Simulation summary

HLE17 run on Ni4SnSiO8 (F-43m), UUDD spin arrangement finished: net magnetic moment μ = 0.00 μ_B/atom
GGA-PBEsol run on ScTiHf2Pd12 (I4/mmm), -1.5% uniaxial strain along [100], other dimensions held finished: calculated electronic band gap = 0.00 eV
r²SCAN run on PbNb6Se16 (Amm2) finished: density of states N(E) averaged over approximately EF ± 0.4 eV = 0.425 states/eV per atom
optB86b-vdW run on Ru7RhNi2 (P3m1) finished: density of states N(E) averaged over approximately EF ± 0.2 eV = 1.026 states/eV per atom
r²SCAN run on OsTlBr6 (R-3m), [11-20] axis strained uniaxially by +0.75% finished: hole effective mass (harmonic mean over directions) = 1.415 m₀, largest local magnetic moment (spin contribution) = 1.990 μ_B
HISS run on C6H16Al2Cl4N2 (P-1), uniaxial strain ∥ [010]: +1%, transverse dimensions constant finished: calculated minimum vertical band gap = 7.952 eV
HSE run on MgCrSi4O10 (P4/ncc) finished: net magnetic moment μ = 0.25 μ_B/atom
GGA-PBEsol run on BaGe4O9 (P321), -1.6% equibiaxial strain in (11-20) (remark: doubtful: the cell isn't fully relaxed) finished: softest optical mode frequency at q = 0 (negative if unstable) = 49.27 1/cm, mean high-frequency relative permittivity = 3.551, orientationally averaged refractive index in the long-wavelength limit = 1.884; vs experiment: unstrained BaGe4O9 (P321): refractive index 1.797 (at 589 nm, in the basal plane, polarizing microscope)
GGA-PBEsol run on Nb5Ru (P4/mmm), -2% equibiaxial strain in (001) finished: cell volume per atom = 16.4 Å³ per atom
r²SCAN run on NaLaNiCuAs2 (P-6m2), -0.8% biaxial strain in the (0001) plane finished: unit cell dimension a = 4.063 Å, cell parameter along the c axis = 16.89 Å, D_calc = 5.968 g/cm^3, average nearest-neighbor distance ⟨dNN⟩ = 2.588 Å, minimum distance from La to its nearest neighbors = 3.038 Å, maximum first-shell bond length around lanthanum = 3.266 Å
GGA-PBEsol run on BaCuN (C2/c) finished: cell volume per atom = 19.9 Å³ per atom; vs experiment: volume 20.67 Å³/atom (diffraction)
rVV10 run on Ti2ZrMoSe8 (P2/m) finished: cell volume per atom = 23.0 Å³ per atom
GFN1-xTB (tight binding) run on 1T-PtS2 (remark: doubtful: it relaxed to a cell whose proportions differ from the given one's by over 8%) finished: cell volume per atom = 16.1 Å³ per atom; vs experiment: volume 18.26 Å³/atom (diffraction)
optPBE-vdW run on EuNiGa6 (P4/mmm) finished: cell volume per atom = 18.7 Å³ per atom
AM05 run on MnRhAs (P-62m), uud state finished: net magnetic moment μ = 0.34 μ_B/atom
WC run on MgVO3 (Cmcm), -3% equibiaxial strain in (010) finished: net magnetic moment μ = 0.20 μ_B/atom